Computed values

Task: estimate the r2SCAN meta-GGA result for potassium trivanadate (KV₃O₈) (P2₁/m) (remark: without LO-TO splitting).
Answer: top zone-centre optical mode 1053 cm-1

Task: estimate the r2SCAN meta-GGA result for Y₃NbO₇ (C222₁) (remark: without LO-TO splitting).
Answer: top zone-centre optical mode 861 cm-1

Task: estimate the r²SCAN+rVV10 result for InGaSeS₂ (Cmc2₁) (remark: without LO-TO splitting).
Answer: top zone-centre optical mode 385 cm-1

As measured, ZnMoO4 (P2/c) has a highest zone-centre phonon of 878 cm⁻¹ (powder, FT-Raman).
Q: What does r2SCAN meta-GGA give for zinc molybdenum oxide (ZnMoO₄) (C2/m) (remark: without LO-TO splitting)?
A: The top zone-centre optical mode is 977 cm-1.

Q: What does r²SCAN+rVV10 give for In₂TeSe₄ (I4/m) (remark: without LO-TO splitting)?
A: The top zone-centre optical mode is 244 cm-1.

Q: What does r2SCAN meta-GGA give for Sr₂PtO₄ (I4₁/acd) (remark: has imaginary modes; without LO-TO splitting)?
A: The top zone-centre optical mode is 707 cm-1.

Task: estimate the r²SCAN+U result for barium manganese tantalate (Ba₃MnTa₂O₉) (P3̄m1) (remark: without LO-TO splitting).
Answer: top zone-centre optical mode 814 cm-1

Q: What does r2SCAN meta-GGA give for MgZnSnO4 (Imma) (remark: without LO-TO splitting)?
A: The top zone-centre optical mode is 654 cm-1.